* SrCaAg (space group Cmcm): DFT (r2SCAN) ΔH_f -0.1 eV/atom
* Cd2TaN3 (space group Cmc2_1): DFT (LDA) (remark: doubtful: it includes the strain energy of another functional's geometry) ΔH_f -0.7 eV/atom
* MnV2Mo (space group Immm): RPA@r2SCAN ΔH_f -0.1 eV/atom
* Sc2BiSb (space group P3m1), m/n superlattice, m = 2, n = 2: hybrid DFT (HSE06) (remark: doubtful: it includes the strain energy of another functional's geometry) ΔH_f -1.0 eV/atom
* BaGaSnH (space group P3m1): DFT (r2SCAN) ΔH_f -0.6 eV/atom
* V2CoNiSi2 (space group P-3m1), 2 + 2 superlattice: DFT (LDA) (remark: doubtful: it includes the strain energy of another functional's geometry) ΔH_f -0.6 eV/atom
* LiMgYAg (space group F-43m), m/n superlattice, m = 1, n = 1: DFT (LDA) (remark: doubtful: it includes the strain energy of another functional's geometry) ΔH_f -0.1 eV/atom
* Cu2C2N2SeS (space group Pm), m/n superlattice, m = 1, n = 1: DFT (LDA) (remark: doubtful: it includes the strain energy of another functional's geometry) ΔH_f 0.2 eV/atom
* Zr4CuZnGa2 (space group R-3m): DFT-PBEsol ΔH_f -0.4 eV/atom
* CeGdNiZn3 (space group Pmm2), 1 + 1 superlattice: PET-OMat-S (machine-learned potential) ΔH_f -0.4 eV/atom
* CrB-type vanadium monoboride: PET-OMAD-S (machine-learned potential) ΔH_f -0.9 eV/atom [experimental value: formation enthalpy -138.49 kJ/mol (298 K)]
* CdSiAsP (space group I212121), 1 + 1 superlattice: vdW-DF-C09 (remark: doubtful: it includes the strain energy of another functional's geometry) ΔH_f -0.1 eV/atom
* Ti2FeIr (space group Fm-3m): DFT-PBEsol ΔH_f -0.7 eV/atom
* Rh4Co2Al3Pt3 (space group Cmmm), m/n superlattice, m = 2, n = 2: DFT-PBEsol ΔH_f -0.4 eV/atom
* YLuH2ClI3 (space group P3m1), m/n superlattice, m = 1, n = 1: rVV10 ΔH_f -1.5 eV/atom
* Hf3Zr3FeSe2 (space group P31m), m/n superlattice, m = 2, n = 2: DFT (r2SCAN) ΔH_f -0.6 eV/atom
* NbPt3 (space group I4/mmm): BEEF-vdW (remark: doubtful: it includes the strain energy of another functional's geometry) ΔH_f -0.6 eV/atom
* T-yttrium tantalate: RPA@r2SCAN ΔH_f -3.5 eV/atom [experimental value: YTaO4 (M' monoclinic, P2/c): formation enthalpy -2067 kJ/mol (powder, 298 K, oxide melt solution calorimetry with literature oxide enthalpies)]
* MnSnNi6 (space group P4/mmm), m/n superlattice, m = 2, n = 2: WC (remark: doubtful: it includes the strain energy of another functional's geometry) ΔH_f -0.1 eV/atom
* Sc2Ag2Cu2InGa (space group P-4m2), m/n superlattice, m = 2, n = 2: DFT (r2SCAN) ΔH_f -0.3 eV/atom
* 1T-tantalum diselenide (space group P-3m1): HSE06+D3(BJ) (remark: doubtful: it includes the strain energy of another functional's geometry) ΔH_f -0.9 eV/atom
* tantalum ditelluride (space group P-6m2): rVV10 ΔH_f -0.2 eV/atom
* Ca2PdIrIn (space group Pmmn), m/n superlattice, m = 2, n = 2: PET-OMAD-S (machine-learned potential) ΔH_f -0.6 eV/atom
* Cs2AuCuSe2 (space group C2/m): PET-OMat-S+D3(BJ) (machine-learned potential) ΔH_f -0.7 eV/atom